First-principles data

With DFT (PBEsol), we obtain for tetragonal TaVO5 (space group I4mm, #107) (on the lattice of TaNbO5) (remark: doubtful: the gap is so narrow that the bands may be crossed or inverted) a computed smallest direct gap of 0.027 eV.
Calculations on tetragonal TaNbCo6 (space group P4/mmm, #123) (+0.75% shear strain between [110] and [001]) with DFT (PBE) yield a ⟨dNN⟩ of 2.560 Å, a shortest Co–neighbor distance in the first coordination shell of 2.559 Å and a longest Co bond length in the first coordination shell of 2.576 Å.
Calculations on orthorhombic Al2PAs (space group Pmn21, #31) with PET-OMAD-S (machine-learned potential) (remark: without LO-TO splitting) yield a top zone-centre optical mode of 423 cm⁻¹.
With HSE06 hybrid DFT, we obtain for cubic CsPbBr3 (space group Pm-3m) (-1% biaxial strain in the (111) plane) a computed band gap of 2.3 eV.
Calculations on S (space group P3221) (+1.5% biaxial strain in the (0001) plane) with PET-OMAD-S+D3(BJ) (machine-learned potential) yield a strain energy per atom of 1.043 meV/atom and an average in-plane stress (tensile positive) of 0.514 GPa.
Calculations on hexagonal AlN (space group P63/mmc, #194) (+0.75% uniaxial strain along [11-20]) with DFT (PBE) yield a mh* (harmonic average over directions) of 0.658 m_0, a strain energy per atom of 0.743 meV/atom and an applied uniaxial stress (σ > 0 for tension) of 3.793 GPa.
In the lab, unstrained RbF (Fm-3m) shows a band gap of 10.3 eV. Calculations on rock-salt RbF (space group Fm-3m) (-3% biaxial strain in the (110) plane) with RPBE+D3 yield a computed band gap of 5.6 eV.
In the lab, FeNi (alloy, Fm-3m) shows a saturation moment per atom of 1.64 μB (magnetic induction). Calculations on cubic FeNi (space group Pm-3m, #221) with DFT (PBE) yield a net magnetization of 1.8 μ_B/atom.